{"compound": "MgAl₂Te₄", "space_group": "R-3m", "method": "HSEsol", "atomic volume [Å3/atom]": 30.7}
{"compound": "vanadium dioxide", "space_group": "I4/m", "method": "r2SCAN+U", "atomic volume [Å3/atom]": 12.0, "observed": "VO2 (P21/c): volume = 9.79 Å³/atom (diffraction)"}
{"compound": "SrFeH8", "space_group": "P42/nmc", "system": "no spin", "method": "PBE", "atomic volume [Å3/atom]": 8.3}
{"compound": "KLi₂MnF₆", "space_group": "P-1", "method": "r2SCAN+U", "atomic volume [Å3/atom]": 12.4}
{"compound": "LiTlO2", "space_group": "I41/amd", "method": "r2SCAN", "atomic volume [Å3/atom]": 11.9}
{"compound": "Rb₂TiTeS₂", "space_group": "Cmcm", "method": "HSEsol", "atomic volume [Å3/atom]": 30.1}
{"compound": "Li₂Mn(SO₄)F₂", "space_group": "P-1", "method": "r2SCAN+U", "atomic volume [Å3/atom]": 10.7}
{"compound": "cerium hexaboride", "space_group": "Pm-3m", "system": "no spin", "method": "r2SCAN", "atomic volume [Å3/atom]": 9.9, "observed": "CeB6 (Pm-3m): volume = 10.12 Å³/atom (165 K, diffraction)"}
{"compound": "Lu2SnTe4", "space_group": "Fd-3m", "method": "r2SCAN+rVV10", "atomic volume [Å3/atom]": 36.2}
{"compound": "Cs₂SiCl₆", "space_group": "Fm-3m", "method": "r2SCAN+rVV10", "atomic volume [Å3/atom]": 28.5}
{"compound": "Cs2CdI2Cl4", "space_group": "P4/mmm", "method": "r2SCAN+rVV10", "atomic volume [Å3/atom]": 41.5}
{"compound": "Y₂InAs", "space_group": "I4₁/amd", "method": "r2SCAN", "atomic volume [Å3/atom]": 27.4}
{"compound": "Ba₃Nb₅O₁₀", "space_group": "I4mm", "method": "r2SCAN", "atomic volume [Å3/atom]": 14.3}
{"compound": "zirconium nitride iodide", "space_group": "P2₁/m", "method": "LDA", "atomic volume [Å3/atom]": 22.6}
{"compound": "CsAlTeS", "space_group": "C2", "method": "HSEsol", "atomic volume [Å3/atom]": 36.3}
{"compound": "BaI₈", "space_group": "Cmme", "method": "PBE", "atomic volume [Å3/atom]": 75.1}